With OFR2, we obtain for orthorhombic Ag3Mg (space group Pmmm, orthorhombic) a ΔHf of -0.1 eV per atom.

Calculations on Cu2ZnPbTe4 (space group I-42m) with DFT-r2SCAN yield a cell volume per atom of 29 Å³ per atom.

Calculations on tetragonal K2CsOCl (space group P4/mbm, tetragonal) with DFT (LDA) yield a cell volume per atom of 27 Å³ per atom.

Calculations on tetragonal CaBa4Te5 (space group I4/mmm, tetragonal) (+0.8% biaxial strain in the (110) plane) with DFT-HSE06 yield a calculated lowest direct band-gap energy E_dir of 2.285 eV, a strain energy Es of 1.295 meV/atom and an avg. in-plane stress (+ = tension) of 0.608 GPa.

With r2SCAN+SOC, we obtain for tetragonal CuPt5 (space group P4/mmm, tetragonal) a ΔHf of 0.0 eV per atom.

Calculations on tetragonal Cu2AgSbTe4 (space group I-42m, tetragonal) with r2SCAN+SOC (remark: doubtful: it includes the strain energy of another functional's geometry) yield a ΔHf of -0.1 eV per atom.

With RS-DDH, we obtain for monoclinic Hg2PdRb2Cl8 (space group C2/m, monoclinic) a calculated energy band gap of 4.6 eV.

With DFT-PBEsol, we obtain for hexagonal AlTi2 (space group P-62m, hexagonal) (remark: without LO-TO splitting) a highest phonon wavenumber at q = 0 (without LO–TO splitting) of 375 cm^-1.

With WC, we obtain for monoclinic In6SbAs5 (space group Cm, monoclinic) an electronic DOS in a window of about ±0.4 eV centered on the Fermi energy of 0.086 states/eV per atom.

Calculations on tetragonal Sn2GeSiAs4 (space group I-42m, tetragonal) with DFT-r2SCAN yield a frequency of the lowest Γ-point optical mode (negative values denote imaginary frequencies) of 54.29 cm^-1.

With SevenNet-l3i5 (machine-learned potential), we obtain for orthorhombic Zn2PdLaCa (space group Imm2, orthorhombic) a cell volume per atom of 23 Å³ per atom.

As measured, In2Ba3O6 (I4/mmm) has a band gap of 2.8 eV (tetragonal, powder). Calculations on tetragonal In2Ba3O6 (space group I4/mmm, tetragonal) with GW (G0W0 from HSE06) yield a calculated energy band gap of 2.3 eV.